formula & symmetry & case & method & remark & V/N [Å³/atom] & expt. \\
\hline
VPO$_5$ & C2/c, monoclinic & - & WC & - & 11.3 & VPO5 (Pnma): volume = 11.87 Å³/atom (diffraction) \\
orthorhombic InS & - & - & GGA-PBEsol & - & 23.1 & volume = 23.29 Å³/atom (diffraction) \\
zinc blende ZnS & F$\bar{4}$3m, cubic & +1.5% biaxial strain in the (001) plane & GGA-PBE & - & 20.3 & unstrained ZnS (F-43m): volume = 19.78 Å³/atom (diffraction) \\
BaSrMo2O6 & P4/mmm & +1% biaxial strain in the (110) plane & GGA-PBEsol & - & 12.8 & - \\
TiTaWVC$_2$ & Pm, monoclinic & - & GGA-PBE & - & 12.6 & - \\
gallium cobalt oxide GaCoO$_3$ & Pm$\bar{3}$m, cubic & - & GGA-PBEsol & - & 9.7 & - \\
Ni4GeSi3 & Pm & -1% biaxial strain in the (001) plane & MACE-MPA-0 (machine-learned potential) & - & 12.4 & - \\
RbZn$_2$BO$_3$F$_2$ & R32, rhombohedral & - & GGA-PBE & doubtful: it relaxed to a cell whose proportions differ from the given one's by over 8% & 17.9 & - \\
B$_4$AlNSb$_4$ & R3m, rhombohedral & - & GGA-PBEsol & - & 16.7 & - \\
Ga$_4$AsN$_3$ & P$\bar{4}$3m, cubic & - & GFN1-xTB (tight binding) & - & 15.2 & - \\
strontium zirconium hafnium oxide Sr$_2$ZrHfO$_6$ & P4/mcc, tetragonal & - & MACE-MPA-0+D3(BJ) (machine-learned potential) & - & 13.9 & - \\
cesium lead iodide CsPbI$_3$ & Pnma, orthorhombic & - & PET-OMAD-S+D3(BJ) (machine-learned potential) & - & 40.2 & volume = 44.39 Å³/atom (293 K, diffraction) \\